First-principles data

compound, symmetry, system, theory, remark, result, experiment
GaAcF6, R-3m, -, HSE06, -, CBM effective mass 0.46 m0, -
Pd3InAs, P1, -, optB88-vdW, -, density of states within about 0.4 eV of the Fermi energy 0.392 states/eV per atom, -
Ni8CuAu, C2/m, -, r2SCAN, -, average nearest-neighbor distance around Cu (CN = 12) 2.568 Å; average nearest-neighbor distance around Au (CN = 12) 2.574 Å, -
Hf4MgSe8, R-3m, "Zr_Hf center (site 1 of 2), substituted fraction x = 1/8", r2SCAN, -, density of states within about 0.4 eV of the Fermi energy 0.332 states/eV per atom, -
Cr5V3, Cmmm, "v_Cr[0] center (site 1 of 3), 32-atom simulation cell, V-rich chemical potentials", r2SCAN, -, E_form 4.19 eV, -
Ag2FeLa5(010) slab, Pbam, thickness t = 6.1 Å, PBEsol, -, electron work function 3.20 eV, -
NiPtCo4Fe4, Amm2, -, PBEsol+DMFT, -, calculated Eg 0.00 eV, -
Ag5MgSr(100) slab, I-4m2, thickness t = 10.8 Å, r2SCAN, -, electron work function 3.86 eV, -
Rh5Si2Ge, Pbam, -, HSE06, -, density of states within about 0.4 eV of the Fermi energy 0.350 states/eV per atom; Rh5Si3–Rh5Ge3 mixing energy (Pbam endmembers as reference) 23.45 meV per atom, -
NbZr2Hf2N5, I4mm, -, MACE-MPA-0 (machine-learned potential), without LO-TO splitting, highest phonon wavenumber at q = 0 (without LO–TO splitting) 496 1/cm, -
MgCaBa, I4mm, "Cu_Mg center, substituted fraction x = 1/9", AM05, doubtful: it includes the strain energy of another functional's geometry, substitutional energy 0.50 eV, -
CuMgSb(10-10) slab, P63mc, thickness t = 7.5 Å, PBEsol, -, density of states within about 0.2 eV of the Fermi energy 0.255 states/eV per atom, -
θ-aluminium oxide, -, "Ni_Al center (4-fold site), substituted fraction x = 1/16", r2SCAN, doubtful, calculated largest Eg near the Fermi energy 3.291 eV, "undoped Al2O3 (θ, C2/m): band gap = 7.4 eV"
ZnRh(110) slab, Pm-3m, thickness t = 18.9 Å, BLYP, -, electron work function 4.28 eV, -
LuLiS2, R-3m, -, r2SCAN, -, calculated largest Eg near the Fermi energy 2.403 eV; calculated gap between the highest occupied and lowest unoccupied levels 2.403 eV, -
Al2InSc2N5, Imm2, -, PBEsol, -, formation enthalpy -1.22 eV atom⁻¹, -
Pb4SSe2Te(110) slab, P4/mmm, thickness t = 15.4 Å, r2SCAN+rVV10, -, E_vac − E_CBM 3.79 eV, -
Mo2P3As, Cm, "As_P[0] center (next to 1 As and 4 Mo), 36 atoms per supercell, pure elements as reference", MACE-MPA-0 (machine-learned potential), -, E_form 0.82 eV, -
Mo3VTa8, I4mm, -, MACE-MPA-0 (machine-learned potential), -, atomic volume 17.2 Å3/atom, -
Mg3Ni2Ga, Fd-3m, -, r2SCAN, -, a-axis length 11.41 Å, "a = 11.489 Å (293 K, diffraction)"
PtPd3Si4, Pm, -, PBEsol, -, formation enthalpy -0.66 eV atom⁻¹, -
ZrTe3, -, sheet, LDA, doubtful, electron work function 5.09 eV, -
Au2Y(001) slab, I4/mmm, thickness t = 4.5 Å, r2SCAN+SOC, -, density of states within about 0.2 eV of the Fermi energy 0.688 states/eV per atom, -
CoNiSi2, P21, "(100) surface, 13.2 Å film", LDA, -, electron work function 5.07 eV, -
V2AgScO7, C2, "Mo_V center, substituted fraction x = 1/6", r2SCAN, -, substitutional energy 2.46 eV, -
In2Sc6N(111) slab, Fm-3m, thickness t = 10.3 Å, PBEsol, -, electron work function 3.89 eV, -
InCdLiTeSe2, P1, -, PBEsol, -, formation enthalpy -0.66 eV atom⁻¹, -
Ir4Ru, I4/m, -, HSE06, -, density of states within about 0.2 eV of the Fermi energy 0.691 states/eV per atom, -
Ir3Ti3Si2Ge, P-6, -, PET-MAD-S 1.6 (machine-learned potential), doubtful: the cell and its end members may not have kept one structure, TiIrGe–TiIrSi mixing energy (P-62m endmembers as reference) -15.22 meV per atom, -
PbSn2Cd3As3Sb3, Cm, -, PET-OMat-S (machine-learned potential), -, bulk elastic modulus 35 GPa, -
PtY2Si(010) slab, Amm2, thickness t = 9.9 Å, r2SCAN+SOC, -, electron work function 3.68 eV, -
Sn2Se3, R-3c, "(0001) surface, 13.0 Å film", PBEsol, -, surface energy σ 0.15 J m⁻², -